Simulation summary

bcc W by PW91 → density of states N(E) averaged over approximately EF ± 0.2 eV 0.457 states/eV per atom, average vF 8.291 10⁵ m/s
triclinic TeSe₅ (P1, No. 1), neutral V_{Se} (site 1 of 5), in the tellurium-rich limit, using a cell of 30 atoms by PBEsol+D3(BJ) (remark: doubtful: it includes the strain energy of another functional's geometry) → energy of formation 1.88 eV
In3GaPSbAs2 (Pm) by LDA → calculated band gap 0.00 eV
FeAsS (P21/c), (010) surface, 14.0 Å film by GGA-PBE (remark: doubtful: the gap is so narrow that the bands may be crossed or inverted) → calculated lowest direct bandgap 0.142 eV; vs measured: bulk FeAsS (P21/c): band gap = 0.78 eV
tetragonal indium aluminum phosphide InAlP₂ (P4̄m2, No. 115), neutral In_{Al}, 32-atom simulation cell by GGA-PBEsol → mean radial displacement of the defect's first coordination shell (positive outward) 0.138 Å, maximum host-atom displacement 0.138 Å
Bi3SbTe6 (Pm), sheet, 2 layers by rev-vdW-DF2 → conduction-band effective mass 0.08 mₑ
wurtzite SiGe(112̄0) slab, 7.8 Å layer with hydrogen surface passivation by RPBE → ionisation energy 4.70 eV
rhombohedral scandium aluminum nitride Sc₃Al₂N₅ (R3̄m, No. 166), neutral V_{Sc} (site 2 of 2), 40-atom simulation cell by GGA-PBE (remark: doubtful: the moment doesn't fit the electron count, so bands are partly filled on this k-mesh) → net spin magnetization integrated over the cell 0.631 μ_B, max. atomic spin moment ms 0.068 μ_B
orthorhombic lead fluoride PbF₂(001) slab (P2₁2₁2₁, No. 19), 8.0 Å thin film by HSEsol → ionisation energy 7.43 eV
trigonal Hg₂SSe(112̄0) slab (P3m1, No. 156), 4.3 Å thin film by PBE+D4 (remark: doubtful: it includes the strain energy of another functional's geometry) → surface formation energy 0.24 J/m2
4H-ZnS, neutral Fᵢ, biaxially strained by +2.4% in the (0001) plane, supercell of 32 atoms, sulfur-rich by SevenNet-0 (machine-learned potential) → energy of formation -1.59 eV
monoclinic Rb₂GeS₃ (C2/m, No. 12), N_{S} (6-fold site), N doping level: 5.56% by GGA-PBE → net spin magnetization integrated over the cell 1.005 μ_B, max. atomic spin moment ms 0.554 μ_B
B3Al2As5 (C2), (100) surface, 16.5 Å film by GGA-PBE → ionisation energy 4.63 eV
stishovite (SiO2) (P42/mnm), neutral O vacancy, 24-atom cell, Si-rich by GGA-PBE → energy of formation 2.32 eV
monoclinic Cs₂Hg₂Sb₂Se₃S₃ (Cm, No. 8) by PET-OMat-S (machine-learned potential) → mean atomic volume 32.9 Å^3/atom
hexagonal GeC (P6₃/mmc, No. 194), 2D sheet, 1-layer by LDA → E_vac − E_CBM 3.06 eV
In2Al2P3Bi (Pm), Ge substituting for Bi, 1 in 4 by GGA-PBEsol (remark: doubtful) → net spin magnetization integrated over the cell 0.175 μ_B, max. atomic spin moment ms 0.014 μ_B
Cu3Au-type Pt₃Cd(111) slab, 11.5 Å thin film by r²SCAN+rVV10 → calculated band gap 0.00 eV
cubic In₄AsP₃ (P4̄3m, No. 215) by r²SCAN → lattice parameter along the a axis 5.954 Å
C15 HfW₂ by r²SCAN → density of states N(E) averaged over approximately EF ± 0.4 eV 0.408 states/eV per atom
D022 TiAl₃ (I4/mmm, No. 139) by GGA-PBEsol → lattice parameter along the a axis 3.821 Å, unit-cell parameter c 8.552 Å, volumetric mass density 3.427 g/cm^3, mean nearest-neighbour distance 2.702 Å, shortest interatomic distance 2.702 Å; vs measured: a = 3.85, c = 8.6 Å (TiAl3 type (DO22)), density = 3.4 g/cm³
trigonal intermetallic AuCuSnBi (P3m1, No. 156), Ga_{Sn}, site fraction 1/9 by GGA-PBE → density of states N(E) averaged over approximately EF ± 0.4 eV 0.387 states/eV per atom
orthorhombic intermetallic Cu₂InAl₃(110) slab (Fmm2, No. 42), 8.6 Å thin film by GGA-PBEsol → workfunction 4.26 eV
tetragonal In₃PSb₂(100) slab (I4̄m2, No. 119), 9.1 Å thin film by GGA-PBE → ionisation energy 4.60 eV
monoclinic intermetallic AgAl₅ (P2/m, No. 10) by LDA → density of states N(E) averaged over approximately EF ± 0.2 eV 0.362 states/eV per atom
ZrO2 (P42/nmc), neutral O vacancy, 24-atom cell by GGA-PBEsol → maximum host-atom displacement 0.086 Å
zinc-blende InP by GGA-PBEsol → speed of sound (longitudinal, polycrystalline) 4.828 km s⁻¹, transverse sound velocity vt of the polycrystalline aggregate 2.615 km s⁻¹, Debye temperature (elastic) 296.0 K; vs measured: longitudinal speed of sound = 5.13 km/s, transverse speed of sound = 3.1 km/s, Debye temperature = 422 K (300 K, calorimetric)
monoclinic indium aluminum gallium phosphide InAlGa₂P₄(010) slab (Cm, No. 8), 5.9 Å thin film by HSE06@PBE → E_vac − E_CBM 4.24 eV
hexagonal cesium indium oxide CsInO₂(112̄0) slab (P6₃/mmc, No. 194), 8.5 Å thin film by GGA-PBEsol → surface formation energy 0.47 J/m2
monoclinic AlGaO₃ by HSE06@PBE → calculated band gap 5.16 eV; vs measured: AlGaO3 (alloy, R-3c): band gap = 6.45 eV (film, XPS energy-loss onset)
tetragonal magnesium cadmium zinc selenide MgCd₂ZnSe₄ (I4̄, No. 82) by MACE-MPA-0 (machine-learned potential) → heat of formation -0.81 eV atom⁻¹
orthorhombic hafnium zirconium oxide HfZrO₄(010) slab (Pmmn, No. 59), 3.6 Å thin film by HSE06@PBE → E_vac − E_CBM 1.78 eV